## orthorhombic BeCd₂HgSe₄ [Pmm2]
HSE06@PBE results
calculated smallest direct gap: 1.321 eV

## h-BN [P63/mmc], +2.25% shear strain between [11-20] and [1-100]
GW (G0W0 from LDA) results
calculated smallest direct gap: 5.018 eV
experiment: BN (hexagonal layered, P63/mmc): smallest direct gap 6.36 eV (film, 300 K, photocurrent excitation spectroscopy)

## ZrSiO4 [R-3m], at 4 GPa
HSE06@PBE results
calculated smallest direct gap: 5.321 eV

## monoclinic bismuth telluride iodide (BiTeI) [P2₁/c]
r2SCAN+D4 results
calculated smallest direct gap: 1.374 eV
experiment: BiTeI (P-3m1): band gap 0.38 eV

## rhombohedral ordered Ga₁.₅Al₀.₅O₃ [R3]
DFT (PBE) results
calculated smallest direct gap: 3.578 eV
experiment: Ga1.5Al0.5O3 (alloy, monoclinic beta, C2/m): band gap 5.15 eV (film, XPS energy loss onset)

## rhombohedral ordered Mg₀.₆Zn₀.₄O [R3̄m]
PBEsol+U results
calculated smallest direct gap: 3.018 eV

## SnGe2Se3 [Cm]
DFT (PBEsol) results
calculated smallest direct gap: 0.225 eV

## rhombohedral thallium bismuth sulfide (TlBiS₂) [R3̄m]
DFT (PBE) results
calculated smallest direct gap: 0.466 eV
experiment: band gap 0.4 eV